Calculated properties

## SrAlSiH (space group P3m1)
r2SCAN results
calculated smallest direct band-gap energy E_g,dir: 1.50 eV

## Nb2O12Pt3Rb2 (space group C2/m)
HSE06 results
calculated smallest direct band-gap energy E_g,dir: 3.52 eV

## PtRb2S2 (space group Immm)
HSE06 results
calculated smallest direct band-gap energy E_g,dir: 3.03 eV

## RbSeTl (space group C2/m)
HSE06 results
calculated smallest direct band-gap energy E_g,dir: 1.99 eV

## Fe3NaO5 (space group Pnnm)
r2SCAN+U results
calculated smallest direct band-gap energy E_g,dir: 1.56 eV

## B2FO3Rb (space group P3)
r2SCAN results
calculated smallest direct band-gap energy E_g,dir: 6.08 eV

## AlCoO3 (space group R3c), no spin
r2SCAN+U results
calculated smallest direct band-gap energy E_g,dir: 2.53 eV

## Au2C4FeN4 (space group C2/m)
r2SCAN results
calculated smallest direct band-gap energy E_g,dir: 0.57 eV

## BLiO2 (space group P21)
r2SCANh results
calculated smallest direct band-gap energy E_g,dir: 6.93 eV
measured: BLiO2 (P21/c): optical gap 7.56 eV (vacuum-UV transmission cutoff)

## As2S3 (space group R3c)
HSE06 results
calculated smallest direct band-gap energy E_g,dir: 2.28 eV
measured: As2S3 (phase not stated): smallest direct gap 2.8 eV (single crystal, absorption)

## SrLuScO4 (space group Cmc21)
HSE06 results
calculated smallest direct band-gap energy E_g,dir: 4.67 eV

## Ba2Lu2S5 (space group Amm2)
HSE06 results
calculated smallest direct band-gap energy E_g,dir: 1.68 eV

## double perovskite AgAuCl6Cs2 (space group I4/mmm)
PBE results
calculated smallest direct band-gap energy E_g,dir: 0.83 eV

## cubic F3MgNa
HSE06 results
calculated smallest direct band-gap energy E_g,dir: 8.80 eV

## Ba2BiO6Y (space group R-3)
HSE06 results
calculated smallest direct band-gap energy E_g,dir: 3.80 eV

## 2-MnP4 (space group P-1)
HSE06 results
calculated smallest direct band-gap energy E_g,dir: 1.70 eV
measured: MnP4 (monoclinic 8-layer (8L), C2/c): band gap 0.28 eV (single crystal, thermal gap, twice the resistivity activation energy, resistivity vs temperature)

## In2MgSe4 (space group I-42m)
HSE06 results
calculated smallest direct band-gap energy E_g,dir: 1.99 eV

## fluorite-type F2Mg
r2SCAN0 results
calculated smallest direct band-gap energy E_g,dir: 10.91 eV
volumetric mass density: 3.55 g/cm^3
formation energy with respect to competing phases: 162 meV atom⁻¹
measured: F2Mg (P42/mnm): band gap 12.2 eV, density 3.18 g/cm³ (Irtran-1)

## CaHf2O6Yb (space group Pmn21)
r2SCANh results
calculated smallest direct band-gap energy E_g,dir: 1.60 eV
calculated electronic band gap E_g with SOC included: 1.11 eV
volumetric mass density: 8.72 g/cm^3
formation energy with respect to competing phases: 0 meV atom⁻¹

## Cu2SnBr3Cl3 (space group R3)
HSE06 results
calculated smallest direct band-gap energy E_g,dir: 1.88 eV
volumetric mass density: 3.70 g/cm^3

## LiZnSb (space group F-43m)
r2SCAN results
calculated smallest direct band-gap energy E_g,dir: 1.23 eV

## CoMoTeO6 (space group P21212)
r2SCAN+rVV10 results
calculated smallest direct band-gap energy E_g,dir: 1.77 eV

## SbSeI (space group Pnma)
HSE06 results
calculated smallest direct band-gap energy E_g,dir: 1.98 eV

## AgLuS2 (space group I41md)
HSE06 results
calculated smallest direct band-gap energy E_g,dir: 3.21 eV

## Li2S2Sr (space group P-3m1)
HSE06 results
calculated smallest direct band-gap energy E_g,dir: 4.86 eV

## Ba2Sb2Zn (space group Ibam)
r2SCAN+rVV10 results
calculated smallest direct band-gap energy E_g,dir: 0.72 eV

## Cl2LuO2Y (space group Pmmn)
HSE06 results
calculated smallest direct band-gap energy E_g,dir: 6.18 eV

## AcCs2N3Te2 (space group P-3m1)
HSE06 results
calculated smallest direct band-gap energy E_g,dir: 3.11 eV

## MoNaS2 (space group P-1)
HSEsol results
calculated smallest direct band-gap energy E_g,dir: 1.48 eV
volumetric mass density: 4.53 g/cm^3
formation energy with respect to competing phases: 9 meV atom⁻¹

## Cr2Cs5S10Y3 (space group P-3m1)
r2SCAN+rVV10 results
calculated smallest direct band-gap energy E_g,dir: 1.64 eV

## B6S (space group Pmna)
HSE06 results
calculated smallest direct band-gap energy E_g,dir: 3.97 eV

## BaCdO2 (space group R-3m)
r2SCANh results
calculated smallest direct band-gap energy E_g,dir: 3.62 eV
volumetric mass density: 7.11 g/cm^3
formation energy with respect to competing phases: 138 meV atom⁻¹